## tetragonal Ti₂CN in P4/mmm, Sn-for-Ti substitution (Sn_Ti) (next to 2 C and 4 N), sublattice concentration 1/16
DFT (PBE) results
lattice constant a: 3.056 Å
lattice constant c: 4.309 Å
mean distance from the doped site to its 6 nearest neighbours: 2.203 Å
change in volume per atom: 2.174 %

## Co2Sb in P4/nmm, neutral Sb vacancy, 24-atom cell
DFT (PBEsol) results
density of states within about 0.4 eV of the Fermi level: 1.389 states/eV per atom
spin polarisation near the Fermi level: -52.56 %
largest spin moment on one atom: 1.328 μB

## tetragonal SnZrSr₂O₆ in P4/mmm
DFT (PBEsol) results
formation energy: -2.85 eV/atom

## cubic zirconium oxide sulfide(001), film thickness 5.7 Å
SevenNet-0+D3(BJ) (machine-learned potential) results
surface energy: 1.57 J/m2

## orthorhombic ordered GeS₀.₅Se₀.₅ in Pmc2₁, free-standing 2D crystal, N = 2 layers
SCAN results
remark: doubtful
electron affinity: 3.59 eV

## rhombohedral NiCoSi₄(112̄0) in R3̄m, film thickness 7.5 Å
r2SCAN+rVV10 results
remark: doubtful: it includes the strain energy of another functional's geometry
surface energy: 1.95 J/m2

## triclinic SnHfSi₂O₈ in P1
DFT (PBE) results
mean distance from Sn to its 4 nearest neighbours: 1.959 Å

## trigonal MoWS₂Te₂ in P3m1, Br-for-S substitution (Br_S) (next to 3 Mo), sublattice concentration 1/8
rev-vdW-DF2 results
substitution energy: 1.00 eV

## orthorhombic ordered Si₀.₅Ge₀.₅ in Pmma, In-for-Si substitution (In_Si), sublattice concentration 1/16
DFT (PBEsol) results
computed gap between filled and empty levels: 0.000 eV

## orthorhombic GaIn₂Sb₃(010) in Imm2, film thickness 20.3 Å
DFT (LDA) results
remark: doubtful: it includes the strain energy of another functional's geometry
surface energy: 0.55 J/m2

## rhombohedral TaZrCN(112̄0) in R3m, film thickness 8.0 Å
DFT (PBE) results
density of states within about 0.2 eV of the Fermi level: 0.394 states/eV per atom

## orthorhombic NbTiB₂(010) in Amm2, film thickness 8.2 Å
MACE-MPA-0 (machine-learned potential) results
surface energy: 3.14 J/m2

## cubic titanium monohydride in Fm3̄m, neutral native H interstitial (Hᵢ), 54-atom simulation cell
DFT (r2SCAN) results
largest shift of a host atom: 0.161 Å

## monoclinic SnAl₂Cd₃O₈ in Cm, neutral vacancy on the Cd sublattice (V_Cd) (site 2 of 3), 28-atom simulation cell
PBEsol+D3(BJ) results
net spin moment of the cell: 1.999 μB
largest spin moment on one atom: 0.238 μB

## rhombohedral GaInS₃(112̄0) in R3c, film thickness 6.4 Å
DFT (PBEsol) results
mean distance to the nearest neighbour: 2.323 Å
distance between the film's outermost nuclei: 5.663 Å
shortest distance between two atoms: 2.207 Å

## orthorhombic TiGeO₄ in Cmmm
DFT (LDA) results
remark: doubtful: it includes the strain energy of another functional's geometry
formation energy: -2.70 eV/atom

## tetragonal PtSi₄(101) in P4/nbm, film thickness 3.6 Å
BLYP results
work function: 3.88 eV

## Sb2Se3 in Pnma, sheet, 3 layers
HSE06@PBE results
ionization potential: 5.25 eV
observed: Sb2Se3 (orthorhombic, Pbnm setting, Pnma): ionisation energy 5.13 eV ((100) face, XPS valence band edge and secondary electron cut-off)

## GaAl2As3 in Imm2, (010) surface, 12.1 Å film
HSE06@PBE results
computed band gap: 1.71 eV

## monoclinic Zr₈C₃N₅ in Cm
DFT (PBEsol) results
formation energy: -1.59 eV/atom

## tetragonal silicon(IV) sulfide in P4₂/nmc, free-standing 2D crystal, number of layers: 1
LDA (VWN) results
computed smallest direct gap: 2.086 eV

## hexagonal TaSiC₂(112̄0) in P6₃mc, film thickness 6.4 Å
DFT (PBEsol) results
mean distance to the nearest neighbour: 1.886 Å
distance between the film's outermost nuclei: 4.934 Å
shortest distance between two atoms: 1.802 Å

## monoclinic KSbSe₂(001) in P2/c, film thickness 18.8 Å
DFT (PBE) results
surface energy: 0.12 J/m2

## orthorhombic SrSbBr(100) in Fdd2, film thickness 3.7 Å
DFT (PBEsol) results
remark: doubtful: the cells may differ in a second way, such as a distortion that only some of them made, so their differences needn't come from the stated change
ionization potential: 4.52 eV